Calculations on a neutral vacant Ga site (Va_Ga) (site 5 of 6) in monoclinic ordered In0.25Ga0.75As0.125Sb0.875 in Cm, no. 8 (48-atom cell, μi = μi(pure element)) with DFT-PBEsol yield a formation energy of 2.27 eV.
With DFT-PBEsol, we obtain for tetragonal intermetallic TaRuRhGa in I-4m2, no. 119 a volume of 14.5 Å³ per atom.
With optB88-vdW, we obtain for the (001) surface of tetragonal intermetallic SrPt2Zn4 in P42/mnm, no. 136 (t_film = 10.3 Å) (remark: doubtful: it includes the strain energy of another functional's geometry) a surface energy of 1.43 J/m².
With DFT-HSE06, we obtain for the (110) surface of cubic intermetallic MnAu2Ga in Fm-3m, no. 225 (t_film = 4.5 Å) a work function of 4.48 eV.
Calculations on substitutional vanadium on the Ta site in orthorhombic tantalum pentoxide in Pmmn, no. 59 (V doping level: 25%) with DFT-HSE06 yield a lattice constant a of 3.781 Å, a lattice constant b of 12.65 Å, a lattice constant c of 3.899 Å, a mean distance from the doped site to its 6 nearest neighbours of 1.930 Å and a change in volume per atom of -3.194 %.
With r2SCAN+D3(BJ)-ATM+SOC, we obtain for the (10-10) surface of hexagonal intermetallic BaIrGa2 in P63/mmc, no. 194 (t_film = 3.7 Å) a surface energy of 1.17 J/m².
With DFT-r2SCAN, we obtain for the (0001) surface of SrAg2S2 in P-3m1 (13.8 Å film) an electron affinity of 3.53 eV.
With DFT-HSE06, we obtain for B substituting for C in Ti2TlC in P63/mmc (1 in 8) a density of states within about 0.4 eV of the Fermi level of 0.268 states/eV per atom.
Calculations on a neutral vacant P site (Va_P) (site 2 of 3) in monoclinic AlIn5P3Sb3 in Cm, no. 8 (36-atom cell, μi = μi(pure element)) with r2SCAN+SOC (remark: doubtful: it includes the strain energy of another functional's geometry) yield a formation energy of 2.17 eV.
Calculations on Mn5Si3-type Zr5Si3 in P63/mcm, no. 193 with r2SCAN+SOC yield a density of states within about 0.4 eV of the Fermi level of 0.479 states/eV per atom.
With HSE06@PBE, we obtain for the (100) surface of monoclinic gallium aluminum phosphide (Ga2AlP3) in C2, no. 5 (t_film = 5.8 Å) a calculated band gap of 1.21 eV.
With DFT-r2SCAN, we obtain for orthorhombic ZnLiRbTeS in C2221, no. 20 (remark: doubtful) a hole mass (harmonic mean over directions) of 0.792 m_e.
With DFT-r2SCAN, we obtain for the (101) surface of tetragonal Ge2Si in I41/amd, no. 141 (11.6 Å thick hydrogen-passivated film) a distance between the film's outermost nuclei other than H of 10.49 Å and a shortest distance between two atoms other than H of 2.388 Å.
With DFT-PBEsol, we obtain for neutral Se on the Ru site (Se_Ru) in cubic RuSeTe in P213, no. 198 (24-atom cell, μi = μi(pure element)) a formation energy of 3.21 eV.
With DFT-r2SCAN, we obtain for substitutional Pt on the Nb site (Pt_Nb) in 1T-niobium disulfide in P-3m1, no. 164 (on 1 of 9 sublattice sites) a density of states within about 0.4 eV of the Fermi level of 0.470 states/eV per atom.
Calculations on rhombohedral BiAuRb2Cs3Sb in R3m, no. 160 with DFT-r2SCAN yield a shear modulus (Hill average) of 6.63 GPa, a Young's modulus (Hill average) of 17.32 GPa, an energy of mixing from Cs3Rb2AuBi2 and Cs3Rb2AuSb2 in the R-3m structure of 0.379 meV/atom, a Poisson's ratio (Hill average) of 0.306, a longitudinal speed of sound in a polycrystal of 2.151 km/s and a transverse speed of sound in a polycrystal of 1.138 km/s.
With DFT-HSE06, we obtain for substitutional Bi on the Sn site (Bi_Sn) in rhombohedral intermetallic Sc4RuRh2Sn in R-3m, no. 166 (on 1 of 4 sublattice sites) a density of states within about 0.4 eV of the Fermi level of 0.350 states/eV per atom.
With DFT-HSE06, we obtain for a neutral Te-on-Se antisite in PbCd3SeTe3 in Pmm2 (32-atom cell, from the pure elements) a formation energy of 0.38 eV.
Calculations on neutral Ni on the Ga site (Ni_Ga) in cubic intermetallic MgRuNiGa in F-43m, no. 216 (32-atom simulation cell) with r2SCAN+rVV10 yield a density of states within about 0.4 eV of the Fermi level of 0.528 states/eV per atom.
With DFT-HSE06, we obtain for the (11-20) surface of Hf2Ni4ZnAl in P-3m1 (10.1 Å film) a work function of 4.32 eV.
In experiments on ScS (Fm-3m), the band gap is 0 eV (metallic, no gap). With HISS, we obtain for hexagonal scandium monosulfide in P63/mmc, no. 194 a calculated band gap of 0.00 eV.
With DFT-r2SCAN, we obtain for triclinic intermetallic RhCo3Ag2 in P1, no. 1 a density of states within about 0.4 eV of the Fermi level of 0.735 states/eV per atom, a spin polarisation near the Fermi level of -59.10 % and a largest spin moment on one atom of 2.117 μB.
With DFT-PBEsol, we obtain for a neutral vacant vanadium site (Va_V) in cubic cesium vanadium fluoride (CsVF3) in Pm-3m, no. 221 (40-atom simulation cell) (remark: doubtful: the moment doesn't fit the electron count, so bands are partly filled on this k-mesh) a net spin moment of the cell of 1.221 μB and a largest spin moment on one atom of 2.349 μB.
Calculations on La2ScAlO6 in P21/c with DFT-r2SCAN yield a calculated widest gap near the Fermi level of 4.832 eV and a calculated gap between filled and empty levels of 4.832 eV.
Calculations on orthorhombic ordered Mg0.5Zn0.5InSn in Ibam, no. 72 with DFT-PBEsol yield a volume of 24.1 Å³ per atom.
With HSEsol, we obtain for the (110) surface of monoclinic TiSc4O4Se4 in C2/m, no. 12 (t_film = 10.1 Å) an electron affinity of 4.78 eV.
With DFT-r2SCAN, we obtain for a neutral vacant Fe site (Va_Fe) (site 2 of 4) in rhombohedral intermetallic Ti3Fe8Al in R3m, no. 160 (36-atom simulation cell) (remark: doubtful: the average over energy may be far from the value at the Fermi level itself, and can even change the other way) a density of states within about 0.4 eV of the Fermi level of 0.608 states/eV per atom.
With DFT-r2SCAN, we obtain for substitutional Nb on the W site (Nb_W) (next to 6 V and 2 W) in cubic intermetallic V3W5 in Im-3m, no. 229 (on 1 of 20 sublattice sites) a density of states within about 0.4 eV of the Fermi level of 0.701 states/eV per atom.
With HISS, we obtain for the (100) surface of tetragonal intermetallic Ti6RhCu in I4/mmm, no. 139 (t_film = 6.4 Å) (remark: doubtful: it includes the strain energy of another functional's geometry) a surface energy of 2.00 J/m².
With DFT-PBEsol, we obtain for substitutional Br on the Se site (Br_Se) in triclinic Y6P3TeSe2 in P-1, no. 2 (on 1 of 6 sublattice sites) a substitution energy of 0.94 eV.
Calculations on substitutional Ta on the Mg site (Ta_Mg) in rhombohedral magnesium cyanamide in R-3m, no. 166 (on 1 of 16 sublattice sites) with DFT-r2SCAN yield a net spin moment of the cell of 3.001 μB and a largest spin moment on one atom of 1.811 μB.
With r2SCAN+rVV10, we obtain for quadruple perovskite CdCu3Fe4O12 a density of states within about 0.4 eV of the Fermi level of 0.235 states/eV per atom, a spin polarisation near the Fermi level of 13.16 % and a largest spin moment on one atom of 3.249 μB.